Computed values

r²SCAN run on AgBSe2 (C2/c) (remark: has imaginary modes; without LO-TO splitting) finished: top zone-centre optical mode = 699 cm^-1
r2SCAN+rVV10 run on C8H4MnO4 (P2/c) (remark: without LO-TO splitting) finished: top zone-centre optical mode = 3204 cm^-1
r2SCAN+rVV10 run on Ba2S2Se2Si (P21/m) (remark: without LO-TO splitting) finished: top zone-centre optical mode = 528 cm^-1
r2SCAN+U run on ZrVSi2O7 (C2) (remark: without LO-TO splitting) finished: top zone-centre optical mode = 1182 cm^-1
r²SCAN run on GaO3PSe (P1) (remark: without LO-TO splitting) finished: top zone-centre optical mode = 1058 cm^-1
r2SCAN+U run on Ba2LaO6U (I4/m) (remark: has imaginary modes; without LO-TO splitting) finished: top zone-centre optical mode = 720 cm^-1
r²SCAN run on CaAgZnF6 (P42nm) (remark: has imaginary modes; without LO-TO splitting) finished: top zone-centre optical mode = 492 cm^-1
r2SCAN+rVV10 run on BaSnF4 (P4/nmm) (remark: without LO-TO splitting) finished: top zone-centre optical mode = 457 cm^-1 [expt.: highest zone-centre phonon 467 cm⁻¹ (powder, Raman at ambient pressure)]
r²SCAN run on GdO12Y7 (I212121) (remark: without LO-TO splitting) finished: top zone-centre optical mode = 590 cm^-1
r2SCAN+rVV10 run on SrTeO3·H2O (P21/c) (remark: without LO-TO splitting) finished: top zone-centre optical mode = 3249 cm^-1
r²SCAN run on O6PtSr2Ti (P21/c) (remark: without LO-TO splitting) finished: top zone-centre optical mode = 800 cm^-1
r²SCAN run on AsCrTe (Pca21) (remark: without LO-TO splitting) finished: top zone-centre optical mode = 257 cm^-1